Computed values

compound  space group  case  functional  remark  result  lab value
K2CuVS4  Fddd, orthorhombic  P_{S} center, substituted fraction x = 1/16  PBE0  -  calculated largest spacing between adjacent energy levels near the Fermi level 1.851 eV; calculated gap between the highest occupied and lowest unoccupied levels 1.851 eV; net spin magnetic moment per cell 1 μB; maximum local spin moment 0.347 μB  -
CaSn2S4  Ama2  -  RS-DDH  -  calculated largest spacing between adjacent energy levels near the Fermi level 2.338 eV; calculated gap between the highest occupied and lowest unoccupied levels 2.338 eV  -
alpha-magnesium nitride  -  Ge_{Mg} center, substituted fraction x = 1/24  HISS  doubtful  calculated largest spacing between adjacent energy levels near the Fermi level 1.645 eV  undoped Mg3N2 (Ia-3): band gap 2.8 eV
MgVO3  Cmcm  -  HSE  -  calculated largest spacing between adjacent energy levels near the Fermi level 4.037 eV; calculated gap between the highest occupied and lowest unoccupied levels 4.037 eV; maximum local spin moment 0.784 μB  -
LiH2SeI  Pmma  neutral Li vacancy, 40-atom cell  HSE  -  calculated largest spacing between adjacent energy levels near the Fermi level 4.383 eV; calculated gap between the highest occupied and lowest unoccupied levels 0.000 eV  -
beta-tellurium trioxide  -  Ge_{Te} center, substituted fraction x = 1/8  HSE12s  -  calculated largest spacing between adjacent energy levels near the Fermi level 1.651 eV; calculated gap between the highest occupied and lowest unoccupied levels 0.888 eV; net spin magnetic moment per cell 2 μB; maximum local spin moment 0.286 μB  undoped TeO3 (VF3-type rhombohedral (phase I, beta-TeO3), R-3c): band gap 3.25 eV (powder)
Ca4LuB3O10  Cm, monoclinic  neutral v_{O} center (site 4 of 6), 36-atom supercell  HSE  -  calculated largest spacing between adjacent energy levels near the Fermi level 3.638 eV; calculated gap between the highest occupied and lowest unoccupied levels 3.638 eV  -
Mg2PbF6  P-31m, trigonal  neutral Mg_{i} center, 27-atom supercell  DD-PBE0  -  calculated largest spacing between adjacent energy levels near the Fermi level 4.671 eV; calculated gap between the highest occupied and lowest unoccupied levels 3.705 eV  -
PbCdSe2  C2/m, monoclinic  Li_{Pb} center (site 1 of 2), substituted fraction x = 1/12  TM  -  calculated largest spacing between adjacent energy levels near the Fermi level 0.592 eV; calculated gap between the highest occupied and lowest unoccupied levels 0.000 eV  -
Ge7S2Se2Te3  Cm  -  HSE  -  calculated largest spacing between adjacent energy levels near the Fermi level 0.617 eV; calculated gap between the highest occupied and lowest unoccupied levels 0.617 eV  -
CdSnPAs  I212121  Se substituting for As, 1 in 8  HSE  -  calculated largest spacing between adjacent energy levels near the Fermi level 0.538 eV; calculated gap between the highest occupied and lowest unoccupied levels 0.000 eV  -
ordered Hf0.75Zr0.25O2  I-42m, tetragonal  -  LDA  -  calculated largest spacing between adjacent energy levels near the Fermi level 4.301 eV; calculated gap between the highest occupied and lowest unoccupied levels 4.301 eV  -
montroydite (mercury(II) oxide)  -  As_{Hg} center, substituted fraction x = 1/16  r2SCAN+rVV10  doubtful  calculated largest spacing between adjacent energy levels near the Fermi level 0.909 eV  undoped HgO (Pnma): band gap 2.19 eV (powder, photoconductivity)
AgVF6  C2/m, monoclinic  -  HSE  -  calculated largest spacing between adjacent energy levels near the Fermi level 2.066 eV; calculated gap between the highest occupied and lowest unoccupied levels 2.066 eV  -
ordered PtS0.5Se1.5  -  In_{Pt} center (next to 6 Se) in a sheet, substituted fraction x = 1/12  HSE  doubtful: the moment doesn't fit the electron count, so bands are partly filled on this k-mesh  calculated largest spacing between adjacent energy levels near the Fermi level 1.630 eV; calculated gap between the highest occupied and lowest unoccupied levels 0.000 eV; net spin magnetic moment per cell 0.500 μB; maximum local spin moment 0.057 μB  -
minium (lead(II,IV) oxide)  -  Br_{O} center (site 1 of 2), substituted fraction x = 1/16  HSE  -  calculated largest spacing between adjacent energy levels near the Fermi level 1.337 eV; calculated gap between the highest occupied and lowest unoccupied levels 0.000 eV  Pb3O4 (P42/mbc): band gap 2.1 eV (n-type)
ordered Rb2S0.5Se0.5  P4/mmm, tetragonal  neutral v_{S} center, 48-atom supercell  DD-r2SCANH  -  calculated largest spacing between adjacent energy levels near the Fermi level 2.335 eV; calculated gap between the highest occupied and lowest unoccupied levels 1.746 eV  -
Sc5AlN6  Cmmm, orthorhombic  neutral Li_{i} center, 24-atom supercell  HSE  -  calculated largest spacing between adjacent energy levels near the Fermi level 1.161 eV; calculated gap between the highest occupied and lowest unoccupied levels 0.000 eV  -
H3GaNF3  C2, monoclinic  -  r²SCAN  -  calculated largest spacing between adjacent energy levels near the Fermi level 6.342 eV; calculated gap between the highest occupied and lowest unoccupied levels 6.342 eV  -
PbB4O7 (lead tetraborate)  Pmn21, orthorhombic  Ga_{Pb} center, substituted fraction x = 1/4  N12  doubtful  calculated largest spacing between adjacent energy levels near the Fermi level 2.749 eV  -
GaAl5P3Sb3  Pm  -  r²SCAN  -  calculated largest spacing between adjacent energy levels near the Fermi level 0.776 eV; calculated gap between the highest occupied and lowest unoccupied levels 0.776 eV  -
SiBiTe3  -  neutral Si_{Bi} center in a sheet, 30-atom supercell  MS0  -  calculated largest spacing between adjacent energy levels near the Fermi level 0.742 eV; calculated gap between the highest occupied and lowest unoccupied levels 0.000 eV  -
K4Re2OCl10  Fmmm, orthorhombic  -  SOGGA11-X  not the ground state; doubtful: a hybrid seldom loses a moment, so this one has probably kept a false state from its start  calculated largest spacing between adjacent energy levels near the Fermi level 4.721 eV; calculated gap between the highest occupied and lowest unoccupied levels 4.721 eV; maximum local spin moment 0.000 μB  -
K2HfH6  P-62m  Cs substituting for K, 1 in 12  HSE  -  calculated largest spacing between adjacent energy levels near the Fermi level 4.759 eV; calculated gap between the highest occupied and lowest unoccupied levels 4.759 eV  -
Ga2AlB5N8  R3m, rhombohedral  -  HSE  -  calculated largest spacing between adjacent energy levels near the Fermi level 3.306 eV; calculated gap between the highest occupied and lowest unoccupied levels 3.306 eV  -
Bi5SbSe2Te7  P1  neutral Bi vacancy (site 2 of 5), 30-atom cell  r2SCAN+D3(BJ)  -  calculated largest spacing between adjacent energy levels near the Fermi level 0.432 eV; calculated gap between the highest occupied and lowest unoccupied levels 0.000 eV  -
ordered Mg0.25Cd0.75Se0.5Te0.5  Amm2, orthorhombic  -  HSE  -  calculated largest spacing between adjacent energy levels near the Fermi level 1.654 eV; calculated gap between the highest occupied and lowest unoccupied levels 1.654 eV  -
2H-tungsten diselenide  -  Cu_{W} center, substituted fraction x = 1/8  mTASK  -  calculated largest spacing between adjacent energy levels near the Fermi level 0.333 eV; calculated gap between the highest occupied and lowest unoccupied levels 0.000 eV  undoped WSe2 (layer-type, P63/mmc): band gap 1.2 eV
Sn2TiO4  P42/mbc, tetragonal  Fe_{Ti} center, substituted fraction x = 1/4  r²SCAN  doubtful: the moment doesn't fit the electron count, so bands are partly filled on this k-mesh  calculated largest spacing between adjacent energy levels near the Fermi level 0.658 eV; calculated gap between the highest occupied and lowest unoccupied levels 0.000 eV  undoped Sn2TiO4 (P42/mbc): band gap 1.5 eV (powder, surface photovoltage spectroscopy)
HInO2  P213  neutral In vacancy, 64-atom cell  HSE  -  calculated largest spacing between adjacent energy levels near the Fermi level 2.824 eV; calculated gap between the highest occupied and lowest unoccupied levels 2.824 eV; net spin magnetic moment per cell 3 μB; maximum local spin moment 0.814 μB  HInO2 (Pmn21): optical gap 3.7 eV (at an unstated temperature, by diffuse reflectance, on a powder)
Ta2O5 (tantala)  Pmmn, orthorhombic  -  HSEsol  -  calculated largest spacing between adjacent energy levels near the Fermi level 3.680 eV; calculated gap between the highest occupied and lowest unoccupied levels 3.680 eV  Ta2O5 (phase not stated): band gap 4.0 eV (n-type)
Ca2VO3  Immm, orthorhombic  N_{O} center (site 1 of 2), substituted fraction x = 1/24  AM05  doubtful  calculated largest spacing between adjacent energy levels near the Fermi level 0.730 eV  -